crystal & symmetry & case & method & remark & result & measured \\
\hline
Ac3In & P63/mmc, #194 & neutral indium vacancy (V_In), 24 atoms/cell & r2SCAN & - & average outward displacement of the defect's nearest neighbors 0.064 Å; largest displacement magnitude among host-lattice atoms 0.139 Å & - \\
Cu3Au-type PdCu3 & - & - & MACE-MPA-0 (machine-learned potential) & - & cell volume per atom 13 Å³ per atom & volume = 12.56 Å³/atom (diffraction) \\
(11-20) GaAl2PAs2 surface & P3m1, #156 & t_film = 7.9 Å & r²SCAN+D3(BJ) & doubtful: it includes the strain energy of another functional's geometry & γ_surf 1.0 J m-2 & - \\
(11-20) wurtzite boron monophosphide surface & - & t_film = 9.5 Å & r2SCAN & - & computed Eg^dir 1.984 eV & BP (F-43m): smallest direct gap = 4.25 eV (film, photo- and electroreflectance) \\